Calculated properties

With TASK, we obtain for HgMnSSe (#8) (remark: not the ground state) a largest spin moment on one atom of 4.560 μB.

With r2SCAN+rVV10, we obtain for LaMnAsO6 (P312) (on the lattice of LaMnSbO6) a largest spin moment on one atom of 2.701 μB.

With r2SCAN, we obtain for Sr2MnZnO2S2 (#8) a largest spin moment on one atom of 3.906 μB.

With PBEsol, we obtain for manganese beryllium zinc oxide (MnBeZn2O4) (#121) (uniaxially strained by -0.8% along [110]) a largest spin moment on one atom of 4.014 μB, an energy relative to the unstrained cell of 0.292 meV/atom and a uniaxial stress, positive in tension of -1.103 GPa.

With vdW-DF2, we obtain for Mg2Sc2MoWO8 (#12) (uniaxially strained by +1.5% along [010]) (remark: not the ground state; doubtful: the run may have ended in a false, metastable or unconverged electronic or spin state) a largest spin moment on one atom of 0.000 μB.

With HISS, we obtain for SrMoF6 (P312) a largest spin moment on one atom of 1.307 μB.

Calculations on manganese platinum bromide (MnPtBr6) (#148) with HISS yield a largest spin moment on one atom of 4.704 μB.

Calculations on VWSe2Te2 (P-6m2) with r2SCAN yield a largest spin moment on one atom of 1.113 μB.

With r2SCAN, we obtain for VF4 (P21/c) a largest spin moment on one atom of 0.831 μB.

With HSEsol, we obtain for Ba2V3O9 (P21) (+2.25% uniaxial strain along [001]) a largest spin moment on one atom of 0.772 μB.

Calculations on niobium vanadium bromide (NbVBr6) (#139) with HISS yield a largest spin moment on one atom of 2.730 μB.

Calculations on VSn2S5Se (#156) with HSE06+D3(BJ) yield a largest spin moment on one atom of 1.232 μB.

Calculations on GdCuOSe (#129) ([100] axis strained by +2.25%, remaining dimensions unchanged) with AM05+U yield a largest spin moment on one atom of 6.865 μB.

Calculations on LaMnSbO6 (#149) (biaxially strained by -3% in the (10-10) plane) with PBEsol+SOC yield a largest spin moment on one atom of 2.673 μB and a largest orbital moment on one atom, in size of 0.022 μB.

Calculations on cobalt silver oxide (Co3Ag3O4) (#166) with HSE06 (remark: not the ground state) yield a largest spin moment on one atom of 2.477 μB.

Calculations on NiZrF6 (Fm-3m) with AM05 yield a largest spin moment on one atom of 1.702 μB.

In experiments on unstrained NaNiO2 (monoclinic Jahn-Teller distorted layered structure, C2/m), the ordered moment is 1 μB (powder, for Ni, neutron diffraction). With r2SCAN, we obtain for NaNiO2 (P21/c) (+1.5% shear strain between [100] and [010]) a largest spin moment on one atom of 0.865 μB, an energy relative to the unstrained cell of 0.431 meV/atom and a shear stress of 0.948 GPa.

Calculations on Mn7S3Te4 (#44) (keeping the Zn7S3Te4 lattice) with HSE06 yield a largest spin moment on one atom of 4.581 μB.

Calculations on nickel gallate (#164) with HSE06 yield a largest spin moment on one atom of 1.754 μB.

Calculations on CdNiC2O6 (#148) (biaxially strained by +1% in the (0001) plane) with LDA yield a largest spin moment on one atom of 1.561 μB.

In experiments on Ba2LaRuO6 (P-1), the ordered moment is 1.96 μB (powder, for Ru, neutron diffraction). Calculations on Ba2LaRuO6 (P-1) with TASK (remark: not the ground state) yield a largest spin moment on one atom of 2.174 μB.

With HSE06, we obtain for lithium uranium oxide (Li3UO4) (#139) (uniaxially strained by +2% along [100]) a largest spin moment on one atom of 1.076 μB.

Calculations on CeHI2 (#194) with HSE12s yield a largest spin moment on one atom of 0.983 μB.

With HSE06, we obtain for HfV2PtS8 (C2/m) a largest spin moment on one atom of 1.063 μB.

Calculations on the Mn-Rh-In compound Mn2RhIn (#216) with PBEsol (remark: not the ground state) yield a largest spin moment on one atom of 3.589 μB.

With HSE06, we obtain for MnCdZnO3 (P-3m1) (on the lattice of MgCdZnO3) a largest spin moment on one atom of 4.419 μB.

Calculations on Cs2KMoBrF5 (#107) (under biaxial strain of +3% in the (001) plane, other dimensions fixed) with PBEsol yield a largest spin moment on one atom of 1.877 μB, an energy relative to the unstrained cell of 6.633 meV/atom and a mean in-plane stress, positive in tension of 1.367 GPa.

Calculations on manganese zinc selenide (MnZnSe2) (#115) with LDA+U yield a largest spin moment on one atom of 4.391 μB.

With MVS, we obtain for NaMoTl2F6 (Fm-3m) a largest spin moment on one atom of 2.590 μB.

With HSE06, we obtain for CaFeOTe (P21/m) (on the lattice of CaFeOSe) (remark: doubtful: differences from other cells or methods may come from unequal k-meshes, smearings or other settings) a largest spin moment on one atom of 3.320 μB.

With SCAN, we obtain for sodium nickel chloride (NaNiCl3) (#148) a largest spin moment on one atom of 1.625 μB.

With PBEsol+SOC, we obtain for NbV3Au4 (I4/mmm) (remark: doubtful: the run may have ended in a false, metastable or unconverged electronic or spin state) a largest spin moment on one atom of 0.006 μB.